crystal, space group, case, theory, remark, result, measured
HgZn₄S₃Se₂, R3m, -, LDA, -, volume 21.0 Å³ per atom, -
tetragonal BaO2, I4/mmm, -, r2SCAN, doubtful, mean distance to the nearest neighbour 1.883 Å; lattice constant c 6.858 Å; mean distance from the Ba site to its 10 nearest neighbours 2.773 Å, "a = 3.811, c = 6.822 Å (diffraction)"
wurtzite AlAs, P63mc, -, MACE-MPA-0 (machine-learned potential), -, volume 23.5 Å³ per atom, AlAs (F-43m): volume = 22.67 Å³/atom (diffraction)
In₂CTe, R3m, "biaxial ε_∥ = +2%, (0001) plane", PBE, -, lattice constant a 4.093 Å; lattice constant c 21.89 Å; density 5.792 g/cm³; mean distance to the nearest neighbour 2.410 Å; shortest distance from In to its first shell of neighbours 2.201 Å; longest distance from In to its first shell of neighbours 2.387 Å, -
Nb3AsP2, C2, -, r2SCAN, -, lattice constant a 4.781 Å; lattice constant b 11.55 Å; lattice constant c 7.540 Å; density 6.972 g/cm³; mean distance to the nearest neighbour 2.546 Å; β of the conventional cell 108.0 °, -
SnGeSi2O8, C2, -1% uniaxial strain along [100], PBE, -, volume 16.1 Å³ per atom, -
CoPdSi₂, P2₁, +3% [010] uniaxial strain, PBEsol, -, calculated band gap 0.00 eV, -
Mg₃CuCl₈, -, "2D sheet, -0.8% in-plane biaxial strain", PBE, -, "density of states within about 0.2 eV of the Fermi level 0.383 states/eV per atom; spin polarisation near the Fermi level -98.70 %; largest spin moment on one atom 0.527 μB; energy relative to the unstrained cell 0.940 meV/atom; mean in-plane stress, positive in tension -0.399 N/m", -